PBEsol+DMFT predicts that MnIrCoGe (F-43m) (at 6 GPa) has a largest paramagnetic-state d-shell local moment at long times of 3.545 μB and a largest equal-time local magnetic moment of any d shell of 3.704 μB.

r²SCAN0+SOC predicts that arsenic trifluoride (Pna21) (at 4.5 GPa) has a calculated bandgap energy of 7.55 eV.

PET-MAD-S 1.6+D3(BJ) (machine-learned potential) gives CsAsTe2 (R3m) a V/N of 34.9 Å³ per atom.

r²SCAN+D3(BJ)-ATM predicts that TiO2(B) (C2/m) (+1.5% uniaxial strain along [001]) has a calculated minimum direct energy gap of 3.398 eV. As measured, unstrained TiO2 (anatase, I41/amd) has a smallest direct gap of 3.5 eV.

PBEsol gives ε-indium sulfide (-2% biaxial strain in the (11-20) plane) (remark: without LO-TO splitting) a highest phonon wavenumber at q = 0 (without LO–TO splitting) of 348 cm-1. In experiments on unstrained In2S3 (tetragonal defect spinel, I41/amd), the highest zone-centre phonon is 367 cm⁻¹ (Raman scattering).

r2SCAN predicts that MgZnCd2S3Se (Cm) has an effective mass of electrons of 0.18 m_0.

r²SCAN+SOC gives BeZnSi2Sb4 (I-4) an effective mass of electrons of 0.36 m_0.

LDA predicts that BeCu2Br2Cl2 (Fmm2) has an effective mass of electrons of 0.30 m_0.

HSE06 gives MgSn2ZnSe4 (P-42m) a V/N of 30.9 Å³ per atom.

r2SCAN gives NaPbTlBr6 (P312) an orientationally averaged electronic relative permittivity ε_r,∞ of 3.988 and a long-wavelength refractive index n_∞ averaged over polarisation directions of 1.997.

PET-MAD-S 1.6 (machine-learned potential) gives Ba2IrO4 (I4/mmm) (+1% biaxial strain in the (110) plane) a strain-induced change in total energy of 1.975 meV/atom and an avg. in-plane stress (+ = tension) of 1.958 GPa.

HISS+SOC gives MgHg4Se4Te (I-4m2) (+2.4% biaxial strain in the (001) plane) a calculated minimum direct energy gap of 0.431 eV, a strain-induced change in total energy of 5.019 meV/atom and an avg. in-plane stress (+ = tension) of 1.139 GPa.